Q: What does hybrid DFT (HSE06) give for Ba2AuI5 (C2/m)?
A: The calculated least direct gap is 4.19 eV and the density is 4.53 g/cm³.

Task: estimate the hybrid DFT (HSE06) result for CdAuF7 (P-1).
Answer: calculated least direct gap 3.61 eV

When K2Au2P2Se6 (C2/m) is measured, the band gap is 1.93 eV (powder, 295 K, diffuse reflectance absorption edge).
Q: What does hybrid DFT (HSE06) give for K2Au2P2Se6 (C2/m)?
A: The calculated least direct gap is 1.82 eV.

Q: What does hybrid DFT (HSE06) give for La2AlO3N (P4/nmm)?
A: The calculated least direct gap is 2.79 eV.

Task: estimate the hybrid DFT (HSE06) result for caesium hexafluorobromate (CsBrF6) (R-3).
Answer: calculated least direct gap 5.24 eV

Task: estimate the hybrid DFT (HSE06) result for InAl4As5 (I-4).
Answer: calculated least direct gap 2.41 eV

Task: estimate the hybrid DFT (HSE06) result for Ag2PbS2 (P-3m1).
Answer: calculated least direct gap 1.18 eV

Q: What does r²SCANh give for MgBeH4 (I-4)?
A: The calculated least direct gap is 6.92 eV and the density is 0.94 g/cm³.

Task: estimate the hybrid DFT (HSE06) result for AlMoO4 (C2/m).
Answer: calculated least direct gap 2.24 eV

Q: What does r²SCAN+U+rVV10 give for CsVF3 (P6_3/mmc)?
A: The calculated least direct gap is 3.26 eV.

Q: What does r²SCAN+D4 give for (S4)(PF6)2 (C2/m)?
A: The calculated least direct gap is 2.53 eV.

Task: estimate the hybrid DFT (HSE06) result for CsBa2InPa2O9 (P3m1).
Answer: calculated least direct gap 5.06 eV

When Sr3V2O8 (R-3m) is measured, the optical gap is 3.85 eV (rhombohedral, fundamental absorption boundary, optical absorption).
Q: What does PBE0 give for palmierite-type strontium orthovanadate?
A: The calculated least direct gap is 6.36 eV and the density is 4.47 g/cm³.

Task: estimate the hybrid DFT (HSE06) result for Zr3Pd3Bi4 (I-43d).
Answer: calculated least direct gap 1.02 eV

Task: estimate the hybrid DFT (HSE06) result for Pb10Si6O21Cl2 (P6_3/m).
Answer: calculated least direct gap 3.89 eV

Task: estimate the hybrid DFT (HSE06) result for RhBO3 (R-3c).
Answer: calculated least direct gap 3.23 eV

Q: What does r²SCANh give for InGaTe2 (C2/m)?
A: The calculated least direct gap is 1.24 eV and the density is 5.29 g/cm³.

Task: estimate the hybrid DFT (HSE06) result for Sr2ScNbO6 (P2_1/c).
Answer: calculated least direct gap 4.61 eV

Q: What does hybrid DFT (HSE06) give for RhSbSe (P2_13)?
A: The calculated least direct gap is 1.55 eV.

Task: estimate the DFT (r2SCAN) result for Li2NiH6 (P4_2/mnm) (spin-restricted).
Answer: calculated least direct gap 3.54 eV

Task: estimate the PBE0 result for ReO3-type CaHfF6.
Answer: calculated least direct gap 10.28 eV, density 3.56 g/cm³ and energy above competing phases -39 meV/atom

As measured, In4Se3 (Pnnm) has a band gap of 0.65 eV (approximate).
Task: estimate the r²SCAN+rVV10 result for In4Se3 (Pnnm).
Answer: calculated least direct gap 0.43 eV

Experiment gives AgI (iodyrite, hexagonal, P63mc) a density of 5.69 g/cm³ (specific gravity). Experiment gives AgI (wurtzite, P63mc) a band gap of 2.8 eV (300 K).
Q: What does HSEsol give for AgI (Fm-3m)?
A: The calculated least direct gap is 3.48 eV, the density is 7.10 g/cm³ and the energy above competing phases is 62 meV/atom.

Task: estimate the hybrid DFT (HSE06) result for LaBiO2Te (I4mm).
Answer: calculated least direct gap 1.85 eV